DFT results

We ran PBEsol on Fe4K3S6 (C2/m, #12) and found that its energy of formation is -0.78 eV per atom. When VNiO3 (I4mm, #107) is calculated with r2SCAN, the energy of formation is -1.95 eV per atom. We ran r²SCAN+U on Ba2MnF6 (I4/mmm) and found that its energy of formation is -3.76 eV per atom. We ran r2SCAN on YbPt2Si (Cmcm) (no spin) and found that its energy of formation is -1.10 eV per atom. We ran r²SCAN+D3 on LaSeCl (Pnma, #62) and found that its energy of formation is -2.61 eV per atom. When Sr2NF (R-3m, #166) is calculated with HSEsol, the energy of formation is -1.96 eV per atom. We ran r2SCAN on Os2ScO6 (P42/mnm, #136) and found that its energy of formation is -1.86 eV per atom. We ran r2SCAN on Ta4SrO11 (Cmmm, #65) and found that its energy of formation is -3.18 eV per atom. When cubic perovskite TiSrO3 is calculated with r²SCAN+U, the energy of formation is -3.46 eV per atom. In experiments on it, the formation enthalpy is -1671 kJ/mol (298 K, Kubaschewski's thermochemical tables). When OsMn2Si (F-43m, #216) is calculated with r2SCAN, the energy of formation is -0.27 eV per atom. We ran r2SCAN on Rh8Ni12Nb3B6 (Fm-3m, #225) and found that its energy of formation is -0.41 eV per atom. We ran HSE06 on ordered CaGe0.5Si0.5N2 (I-4, #82) and found that its energy of formation is -0.97 eV per atom. We ran r2SCAN on HfSrO3 (R-3, #148) and found that its energy of formation is -3.57 eV per atom. Experimentally, HfSrO3 (monoclinic) has a formation enthalpy of -1827 kJ/mol. When RuCrLa2O6 (P21/c, #14) is calculated with r2SCAN, the energy of formation is -2.78 eV per atom. We ran r²SCAN+rVV10 on VCl2 (Pnnm, #58) and found that its energy of formation is -1.75 eV per atom. In experiments on VCl2 (P-3m1), the formation enthalpy is -1.56 eV/atom (298 K). When LiCuAl2Se4 (I-4) is calculated with r²SCAN+rVV10, the energy of formation is -0.99 eV per atom.